Crystal  Space group  System  experiment  Functional  Remark  Highest optical phonon frequency at Γ [cm^-1]
Ca$_{2}$Ba$_{2}$SiGeSe$_{8}$  Pm, no. 6  at the lattice parameters of Ba$_{2}$Ca$_{2}$SiGeS$_{8}$  -  r2SCAN  without LO-TO splitting  467
NaTlS  P3m1  -  -  HSE06  without LO-TO splitting  206
B2 CoFe  Pm-3m  -3% biaxial strain in the (111) plane  -  HSE06  without LO-TO splitting  312
Mo$_{5}$Nb$_{3}$  Im$\bar{3}$m, no. 229  -  -  PBEsol  without LO-TO splitting  266
Cd3Zn2STe4  Cm  -3.6% biaxial strain in the (010) plane  -  Stillinger-Weber (force field)  without LO-TO splitting  415
GeF$_{4}$  I$\bar{4}$3m, no. 217  under 6 GPa  -  PBEsol+D3(BJ)  without LO-TO splitting  777
Sc$_{2}$NiO  R3m, no. 160  -  -  r2SCAN  without LO-TO splitting  367
BeHgCd2S4  R3m  -  -  HSE06  without LO-TO splitting  616
Cu2STe  P-4m2  -  -  r2SCAN  without LO-TO splitting  327
HgAu$_{2}$SiS$_{3}$Te  Cm, no. 8  -  -  MACE-MPA-0 (machine-learned potential)  without LO-TO splitting  448
SrClBr  R-3m  +1% biaxial strain in the (11-20) plane  -  PBEsol  without LO-TO splitting  171
InPdAgSc  I$\bar{4}$m2, no. 119  at the lattice parameters of ScIrPdIn  -  MACE-MPA-0 (machine-learned potential)  without LO-TO splitting  228
AuNaRb$_{3}$ICl$_{2}$  Pm, no. 6  -  -  r2SCAN  without LO-TO splitting  151
TaNO  C2/m, no. 12  -3% [001] uniaxial strain  unstrained TaNO (P21/c): highest zone-centre phonon = 835 cm⁻¹ (powder, Raman at ambient conditions)  PBEsol  without LO-TO splitting  954
HgCd$_{5}$S$_{6}$  P3m1, no. 156  -  -  PBEsol  without LO-TO splitting  294
Sc3PtGa5  P-62m  -  -  PBEsol  without LO-TO splitting  250